Crystal & Symmetry & Case & lab value & Theory & Mean atomic volume [Å³ per atom] \\
\hline
platinum monosilicide & P4/nmm & - & PtSi (Pnma): volume 14.79 Å³/atom (diffraction) & PBE & 14.8 \\
PdNi6Cu2Sn3 & P-3m1 & at 6 GPa & - & PBEsol & 12.7 \\